Calculations on In1 N3 W1 in C2/m, no. 12 with r2SCAN meta-GGA yield a volume of 13.5 A^3/atom.
Calculations on Al2Ge3N4 in P21 with r2SCAN meta-GGA yield a volume of 13.3 A^3/atom.
With r2SCAN+U, we obtain for Ni2 O10 Si1 W2 in Cc, no. 9 a volume of 10.9 A^3/atom.
With r2SCAN+U, we obtain for Ni2 O5 Y2 in Pna2<sub>1</sub>, no. 33 a volume of 13.0 A^3/atom.
With r2SCAN+rVV10, we obtain for Ru1 Sb4 Y3 in Pbcm, no. 57 a volume of 26.5 A^3/atom.
With r2SCAN+rVV10, we obtain for Os1 Pd1 S3 in Pna2<sub>1</sub>, no. 33 a volume of 16.1 A^3/atom.
With r2SCAN+rVV10, we obtain for As2 Hf1 in Pnma, no. 62 a volume of 18.6 A^3/atom.
Calculations on NiO in Fm-3m with r2SCAN+U yield a volume of 9.2 A^3/atom. As measured, it has a volume of 9.08 Å³/atom (diffraction).
With r2SCAN meta-GGA, we obtain for As4 Ba1 Co2 Nb2 in P2<sub>1</sub>/m, no. 11 a volume of 20.0 A^3/atom.
With r2SCAN+rVV10, we obtain for Hg1 K1 Na1 Sn1 in P2<sub>1</sub>/m, no. 11 a volume of 32.1 A^3/atom.
With r2SCAN meta-GGA, we obtain for Fe21 Ga7 O40 in P1, no. 1 a volume of 10.7 A^3/atom.
With r2SCAN+rVV10, we obtain for Ag3 Ga2 Li7 Sn4 in P-43m, no. 215 a volume of 17.8 A^3/atom.
With r2SCAN meta-GGA, we obtain for Pd2HfO6 in C2/m a volume of 11.8 A^3/atom.
Calculations on MgNb2RuSe6 in Pm with r2SCAN+rVV10 yield a volume of 19.9 A^3/atom.
With DFT (PBEsol), we obtain for Co2 N1 in Cmmm, no. 65 a volume of 8.9 A^3/atom. Experimentally, Co2 N1 (Pnnm) has a volume of 9.52 Å³/atom (diffraction).
With r2SCAN+U, we obtain for RaMnFe4O8 in P31c a volume of 12.8 A^3/atom.
Calculations on Mg4 Na1 in Pbcm, no. 57 with r2SCAN meta-GGA yield a volume of 25.5 A^3/atom.
Calculations on NaAuHfO3 in P-1 with r2SCAN meta-GGA yield a volume of 14.7 A^3/atom.
Calculations on Ba3 P4 Sb2 in P-1, no. 2 with r2SCAN meta-GGA yield a volume of 30.5 A^3/atom.
With r2SCAN meta-GGA, we obtain for O3 Rh4 in P-4m2, no. 115 a volume of 11.6 A^3/atom.
With r2SCAN meta-GGA, we obtain for Cu2 O3 Si1 in C2, no. 5 a volume of 12.4 A^3/atom.
Calculations on Cs1 Cu1 Te4 in P2<sub>1</sub>2<sub>1</sub>2<sub>1</sub>, no. 19 with r2SCAN+rVV10 yield a volume of 34.9 A^3/atom.
With r2SCAN+rVV10, we obtain for Cd6TeSe5 in P3m1 a volume of 29.4 A^3/atom.
Calculations on As4 Cu1 Fe3 Mg1 in P-43m, no. 215 with r2SCAN meta-GGA yield a volume of 20.7 A^3/atom.